Computed values

[DFT-PBE] phenacite-type Ge₃N₄, +3% biaxial strain in the (0001) plane, other dimensions held (remark: without LO-TO splitting): top zone-centre optical mode = 799 cm-1; vs experimental value: unstrained Ge3N4 (Fd-3m): highest zone-centre phonon = 856 cm⁻¹ (powder, Raman spectroscopy)
[DFT-PBEsol] MoSb [P6̄m2] (remark: without LO-TO splitting): top zone-centre optical mode = 258 cm-1
[PBE+D3(BJ)] Al₄SSe₂Te [P3m1], +1.6% uniaxial strain along [1-100], other dimensions held: average distance from each atom to its closest neighbor = 2.477 Å, shortest Te–neighbor distance in the first coordination shell = 2.611 Å, longest Te–neighbour distance in the first coordination sphere = 2.615 Å
[DFT-PBE] GeO₇Sc₂Zr [Cmc2₁]: theoretical VBM–CBM gap = 1.86 eV